{"formula": "trigonal Be3Cd3S2Se4", "sg": "P3m1, No. 156", "xc": "DFT (PBEsol)", "formation energy [eV/atom]": -0.61}
{"formula": "TiGe3Te8", "sg": "P2", "xc": "HSE06 hybrid DFT", "formation energy [eV/atom]": -0.08}
{"formula": "TiMo3C2N2", "sg": "P-3m1", "xc": "HSE06 hybrid DFT", "remark": "doubtful: it includes the strain energy of another functional's geometry", "formation energy [eV/atom]": -0.44}
{"formula": "Ag6TeSe6", "sg": "R-3m", "xc": "r2SCAN meta-GGA", "formation energy [eV/atom]": -0.02}
{"formula": "K3SbS3", "sg": "R3m", "xc": "SevenNet-0 (machine-learned potential)", "formation energy [eV/atom]": -0.95}
{"formula": "tetragonal Ti4C3N", "sg": "P4/mmm, No. 123", "xc": "rSCAN", "remark": "doubtful: it includes the strain energy of another functional's geometry", "formation energy [eV/atom]": -1.28}
{"formula": "cubic AlCu2Ir", "sg": "F-43m, No. 216", "xc": "vdW-DF-C09", "formation energy [eV/atom]": -0.34}
{"formula": "rhombohedral Pb2SnSi", "sg": "R3m, No. 160", "xc": "PET-OMat-S (machine-learned potential)", "formation energy [eV/atom]": 0.33}
{"formula": "tetragonal CoZr2", "sg": "I4/mcm, No. 140", "experiment": "formation enthalpy -79.19 kJ/mol (298 K, direct synthesis calorimetry)", "xc": "MS1", "formation energy [eV/atom]": -0.27}
{"formula": "rhombohedral TiLa2MgO6", "sg": "R-3, No. 148", "xc": "MACE-MPA-0+D3(BJ) (machine-learned potential)", "formation energy [eV/atom]": -3.52}
{"formula": "orthorhombic AuMoTa", "sg": "Cmmm, No. 65", "xc": "rSCAN", "remark": "doubtful: it includes the strain energy of another functional's geometry", "formation energy [eV/atom]": -0.04}
{"formula": "orthorhombic Pt2Sc2Mg", "sg": "Immm, No. 71", "xc": "PET-OMat-S (machine-learned potential)", "formation energy [eV/atom]": -0.99}
{"formula": "ScLiSe2", "sg": "R3m", "xc": "PET-OMAD-S (machine-learned potential)", "formation energy [eV/atom]": -1.56}
{"formula": "Hf5ZrC2", "sg": "C2/m", "xc": "DFT (PBEsol)", "formation energy [eV/atom]": -0.44}
{"formula": "monoclinic PdPtCa4", "sg": "C2/m, No. 12", "xc": "HSE06 hybrid DFT", "formation energy [eV/atom]": -0.55}
{"formula": "orthorhombic Ga2SeTe2", "sg": "Imm2, No. 44", "xc": "WC", "remark": "doubtful: it includes the strain energy of another functional's geometry", "formation energy [eV/atom]": -0.35}
{"formula": "hexagonal CdZr2C", "sg": "P63/mmc, No. 194", "xc": "mBEEF", "remark": "doubtful: it includes the strain energy of another functional's geometry", "formation energy [eV/atom]": -0.64}
{"formula": "orthorhombic AlMg2Li3Y3La3", "sg": "Imm2, No. 44", "xc": "r2SCAN meta-GGA", "formation energy [eV/atom]": -0.07}
{"formula": "rhombohedral ScCaS2", "sg": "R-3m, No. 166", "xc": "rev-vdW-DF2", "formation energy [eV/atom]": -2.23}
{"formula": "VZnGa2", "sg": "P4/mmm", "xc": "MACE-MPA-0 (machine-learned potential)", "formation energy [eV/atom]": -0.10}
{"formula": "orthorhombic MnCu2SiSe4", "sg": "Fmm2, No. 42", "xc": "r2SCAN meta-GGA", "remark": "doubtful: it includes the strain energy of another functional's geometry", "formation energy [eV/atom]": -0.51}
{"formula": "monoclinic Zn2Ba4As3P", "sg": "Cm, No. 8", "xc": "r2SCAN meta-GGA", "formation energy [eV/atom]": -1.15}
{"formula": "monoclinic Zn2HgCd3Te5Se", "sg": "Cm, No. 8", "xc": "PET-OMat-S (machine-learned potential)", "formation energy [eV/atom]": -0.43}
{"formula": "cubic InCoNiSc", "sg": "F-43m, No. 216", "xc": "PET-OMat-S (machine-learned potential)", "formation energy [eV/atom]": -0.33}